Simulation summary

Formula & Symmetry & Case & Functional & Remark & Result & measured \\
\hline
Nb$_{2}$MnB$_{2}$ & P4/mbm, No. 127 & - & MACE-MPA-0 (machine-learned potential) & - & bulk modulus 283 GPa & - \\
PbSnSSe & P4/mmm, No. 123 & - & PET-OMat-S (machine-learned potential) & - & volume 27.6 Å³/atom & - \\
CsSrFe4As4 & C2/m & - & PBE & - & magnetic moment 0.18 μB/atom & - \\
Sc$_{3}$AlN$_{4}$ & P-43m, No. 215 & -0.75% uniaxial strain along [110] & SevenNet-0+D3(BJ) (machine-learned potential) & without LO-TO splitting & highest zone-center phonon 690 cm-1 & - \\
B2 CoGa & - & +1.6% uniaxial strain along [111] & r2SCAN & - & computed band gap 0.00 eV & - \\
rock-salt magnesium telluride & - & started as rocksalt & PET-OMat-S (machine-learned potential) & - & volume 26.6 Å³/atom & MgTe (P63mc): volume = 33.00 Å³/atom (diffraction) \\
BaCuRuAs$_{2}$ & I-4m2, No. 119 & +2% uniaxial strain along [001] & PBEsol & - & density of states within about 0.2 eV of the Fermi level 0.751 states/eV per atom & - \\
MgCdSn$_{2}$O$_{6}$ & R3, No. 146 & - & LDA & - & electron effective mass 0.24 m_e & - \\
Hf$_{3}$VO$_{8}$ & Immm, No. 71 & - & PBEsol & - & volume 11.7 Å³/atom & - \\
H2NiO2 & P-3m1 & at 1 GPa & rev-vdW-DF2 & - & computed band gap 0.92 eV & H2NiO2 (P-3m1) at ambient pressure: band gap = 3.5 eV (powder, UV-Vis diffuse reflectance edge) \\
indium(III) chloride & - & isolated sheet, on the lattice of InBr3 & PBEsol & - & ionization potential 8.24 eV & - \\
Cd$_{2}$MnO$_{4}$ & Fmmm, No. 69 & - & PBE & - & largest spin moment on one atom 2.667 μB & - \\